Computed values

tetragonal CoInSn (P4/nbm, #125) (2/2 superlattice) was studied in PBEsol, where its atomic volume equals 17.9 Å3/atom. tetragonal Sc4FeCo (I422, #97) was studied in HSE06, where its density of states within about 0.4 eV of the Fermi energy equals 0.720 states/eV per atom. Within AM05, orthorhombic Ti2AgAu (Pmm2, #25) (1/1 superlattice) (remark: doubtful: it includes the strain energy of another functional's geometry) is found to have a ΔEf of -0.16 eV/atom. trigonal GeGaBiSe (P3m1, #156) was studied in HSE06+D3, where its unit cell dimension a equals 4.038 Å, its unit-cell parameter c equals 8.117 Å, its crystal density equals 6.235 g/cm^3, its ⟨dNN⟩ equals 2.517 Å and its average bond length from Ga to its 4 closest atoms equals 2.513 Å. Within HSE06, monoclinic Mo2NiPt (P2/m, #10) (2/2 superlattice) is found to have a density of states within about 0.4 eV of the Fermi energy of 0.510 states/eV per atom. orthorhombic HfV2P (Cmcm, #63) was studied in PET-MAD-S 1.6 (machine-learned potential), where its ΔEf equals -0.86 eV/atom. Within PBEsol+DMFT, tetragonal MnCoFe2 (P4/mmm, #123) (2/2 superlattice) is found to have a calculated electronic band gap of 0.00 eV. Within r2SCAN, AmOCl (P4/nmm) is found to have an atomic volume of 18.1 Å3/atom. Experiment gives it a volume of 18.08 Å³/atom (diffraction).